With PBE, we obtain for cubic TiNb₃Li₄ (space group #229) (-3% isotropic strain within the (111) plane) (remark: without LO-TO splitting) an ω_max(Γ) of 532 cm-1.
With PBE, we obtain for orthorhombic BaSr₂Ti₃O₉ (space group #65) (remark: doubtful) a hole effective mass (harmonic mean over directions) of 1.160 m_0.
Calculations on monoclinic Pb₃ZrTi₂O₉ (space group #8) (+0.5% isotropic strain within the (001) plane) with PBEsol (remark: doubtful) yield an average electron effective mass of 0.86 m_0.
With PET-OMat-S (machine-learned potential), we obtain for monoclinic Au₄N₃Cl₃ (space group #5) an arithmetic mean of the Voigt and Reuss shear moduli of 20.52 GPa and an isotropic Young's modulus in the Voigt–Reuss–Hill (VRH) scheme of 52.73 GPa.
With SevenNet-l3i5+D3(BJ) (machine-learned potential), we obtain for tetragonal Sr₂PbSnF₈ (space group #99) an E_form of -3.14 eV per atom.
Calculations on trigonal HfZr₃CN₃ (space group #156) (sheared by +1.5% between the [11̄00] and [0001] axes) with SevenNet-0 (machine-learned potential) yield an energy difference ΔE with respect to the unstrained lattice of 0.788 meV/atom and a shear stress of 1.355 GPa.
Calculations on trigonal Cd₈S₇Se (space group #156) with HSE06@PBE yield a calculated band gap of 1.73 eV.
Calculations on h-BN (space group #194) (uniaxial strain ε = -2% along [11̄00]) with rev-vdW-DF2 yield an energy difference ΔE with respect to the unstrained lattice of 9.736 meV/atom and an applied uniaxial stress (σ > 0 for tension) of -17.31 GPa.
With PBE+rVV10L, we obtain for orthorhombic ZrGeO₄ (space group #51) (remark: doubtful: it includes the strain energy of another functional's geometry) an E_form of -2.51 eV per atom.
Calculations on monoclinic NaSi (space group #15) (+1.6% isotropic strain within the (001) plane) with PBE yield a calculated band gap of 1.16 eV.
Calculations on monoclinic Cd₃ZnSe₂Te₂ (space group #8) with r²SCAN yield a unit-cell edge length a of 14.59 angstrom, a lattice parameter b of 4.394 angstrom, a lattice parameter c of 7.650 angstrom, a mass per unit volume of 5.613 g/cc, a ⟨dNN⟩ of 2.615 angstrom and a ∠(a, c) of the conventional cell of 100.3 deg.
Calculations on Ca2Ag3Ga3 (space group Pm) with PET-OMat-S (machine-learned potential) yield a minimum optical phonon frequency ω_min at the Γ point (imaginary modes negative) of 42.61 cm-1.
Experimentally, unstrained PbTiO3 (P4mm) has an electronic permittivity of 7 (300 K) and a refractive index of 2.6977 (at 589 nm). With PBEsol, we obtain for tetragonal PbTiO₃ (space group #99) (+2% isotropic strain within the (001) plane) an average high-frequency dielectric constant of 7.523 and a long-wavelength refractive index n∞ averaged over polarisation directions of 2.743.
Calculations on B2 RuAl (space group #221) ((001) in-plane biaxial strain of +2%, no out-of-plane cell relaxation) with LDA yield an electronic density of states near the Fermi level (within about 0.2 eV) of 0.834 states/eV per atom and an average vF of 5.329 10⁵ m/s.
Calculations on hexagonal ZrWN₂ (space group #174) with SevenNet-l3i5 (machine-learned potential) yield an E_form of -0.73 eV per atom.
Calculations on trigonal MnNi₂ (space group #164) with PET-OMat-S (machine-learned potential) yield an arithmetic mean of the Voigt and Reuss shear moduli of 90.61 GPa, an isotropic Young's modulus in the Voigt–Reuss–Hill (VRH) scheme of 232.4 GPa, an elastic modulus C11 of 334.9 GPa, an elastic modulus C12 of 137.9 GPa, an elastic modulus C13 of 78.14 GPa and an elastic modulus C33 of 348.9 GPa.
Calculations on rhombohedral W₄SeS₇ (space group #160) (-1% isotropic strain within the (0001) plane) with SevenNet-l3i5+D3(BJ) (machine-learned potential) yield an energy difference ΔE with respect to the unstrained lattice of 2.994 meV/atom and an average in-plane stress (σxx + σyy)/2 (tensile > 0) of -2.789 GPa.
Calculations on CuZr2 (space group I4/mmm) with LDA yield an electronic density of states near the Fermi level (within about 0.2 eV) of 0.617 states/eV per atom and an average vF of 4.024 10⁵ m/s.
Calculations on a 2D sheet of HfZrSeS₃O₂ with PBEsol (remark: doubtful) yield an E_vac − E_CBM of 4.34 eV.
With GFN1-xTB (tight binding), we obtain for β-tin Ge (space group I41/amd) an electronic density of states near the Fermi level (within about 0.2 eV) of 0.407 states/eV per atom, an average vF of 12.69 10⁵ m/s and an energy relative to the Cmcm phase of 391.1 meV/atom.
Calculations on a 2D sheet of In₂SeS (biaxial in-plane strain ε = +2.4%) with MS2 yield an energy difference ΔE with respect to the unstrained lattice of 7.437 meV/atom and a mean in-plane stress (σxx + σyy)/2 (negative in compression) of 1.690 N/m.
With GFN1-xTB (tight binding), we obtain for monoclinic Ga₅PAs₃Sb (space group #8) a minimum optical phonon frequency ω_min at the Γ point (imaginary modes negative) of 37.69 cm-1.
With PBE, we obtain for orthorhombic K₄AgCl₅ (space group #71) (remark: doubtful) a hole effective mass (harmonic mean over directions) of 3.759 m_0.
Calculations on TiCl2 (space group P-3m1) with HSE06 (remark: doubtful) yield a largest on-site spin moment of 0.153 Bohr magnetons.
Experimentally, unstrained MgWO4 (P2/c) has a refractive index of 2.016 (at 1064 nm, middle principal value, prisms). Calculations on wolframite-type MgWO4 (space group P2/c) (-0.8% biaxial strain in the (100) plane) with PBEsol yield a minimum optical phonon frequency ω_min at the Γ point (imaginary modes negative) of 102.5 cm-1, an average high-frequency dielectric constant of 4.431 and a long-wavelength refractive index n∞ averaged over polarisation directions of 2.105.
With PET-OMAD-S (machine-learned potential), we obtain for monoclinic Rb₂Mg₈YLuSb₈ (space group #12) (+2% isotropic strain within the (001) plane) a cell volume per atom of 29.6 Å³ per atom.
Experiment gives unstrained VP2O7 (P21) a volume of 12.38 Å³/atom (diffraction). With PBE, we obtain for monoclinic VP₂O₇ (space group #4) (-1.2% isotropic strain within the (100) plane) a cell volume per atom of 12.9 Å³ per atom.
With LDA, we obtain for hexagonal ZnGeN₂ (space group #187) (remark: doubtful: it relaxed to a cell whose proportions differ from the given one's by over 8%) a minimum optical phonon frequency ω_min at the Γ point (imaginary modes negative) of -302.5 cm-1.
With PBE, we obtain for monoclinic HfTi₂GeO₈ (space group #10) an E_form of -2.78 eV per atom.
With PBE, we obtain for tetragonal PtCuAl₄ (space group #123) (under 6 GPa pressure) an electronic density of states near the Fermi level (within about 0.2 eV) of 0.340 states/eV per atom.
With PET-OMat-S (machine-learned potential), we obtain for tetragonal HfBrCl (space group #129) an elastic modulus C44 of 51.90 GPa.
Calculations on hexagonal AlSn (space group #187) (uniaxial strain ε = -4.5% along [0001]) with PBE yield a cell volume per atom of 24.8 Å³ per atom.